DFT results

EAM (force field) predicts that Ta2Mo9 in P-1 has a cell volume per atom of 16.0 A^3/atom. SOGGA predicts that a neutral Cd vacancy (VCd) in cubic Lu4PtCd in F-43m (24-atom cell, from the pure elements) (remark: doubtful: it includes the strain energy of another functional's geometry) has an E_f of 2.17 eV. DFT-PBEsol gives Ti substituting for In in InAl3PAs3 in R3m (1 in 4) a net magnetic moment of the simulation cell (spin only) of 1 μ_B and a maximum atom-resolved spin moment of 0.678 μ_B. HSEsol gives a neutral H interstitial in La2Rh3AuGa4 in P-4m2 (30-atom cell) a density of states within about 0.4 eV of the Fermi energy of 0.552 states/eV per atom. MS-B86bl predicts that a Te-on-Cl substitution (TeCl) (site 2 of 2) in tetragonal Ag4Cl3Br in I-42m (1 in 12) (remark: doubtful: it includes the strain energy of another functional's geometry) has a substitutional energy of 1.17 eV. DFT-PBEsol gives FeB-type HfSi in Pnma a density of states within about 0.2 eV of the Fermi energy of 0.217 states/eV per atom. hybrid DFT (HSE06) predicts that the hexagonal CaZnSi (11-20) surface in P6_3/mmc (10.4 Å film) (remark: doubtful: this k-mesh is coarse for a metal) has an ionization energy of 4.15 eV. rVV10 gives a sheet of WSSe in Pmma (4 layers) a calculated E_gap of 0.99 eV. In experiments on WSSe (P3m1), the optical gap is 1.84 eV (film, 1 layer, photoluminescence band centre). MN15-L gives trigonal Cr3WMo2C6 in P3m1 a density of states within about 0.4 eV of the Fermi energy of 0.281 states/eV per atom. hybrid DFT (HSE06) gives Ag4Al2Ga in Pm a cell volume per atom of 17.1 A^3/atom. DFT-PBEsol predicts that a neutral K vacancy (VK) (next to 2 Cs, 4 Cu, 5 K and 4 P) in monoclinic CsK3Cu2P2 in Pm (32-atom cell) has a net magnetic moment of the simulation cell (spin only) of 1 μ_B and a maximum atom-resolved spin moment of 0.059 μ_B. r²SCAN+D3(BJ)-ATM predicts that orthorhombic Ga5P2Sb3 in Imm2 has a calculated E_gap of 0.52 eV. Experiment gives GaP0.40Sb0.60 (alloy, zinc blende, F-43m) a band gap of 1.04 eV (film, 300 K, spectroscopic ellipsometry).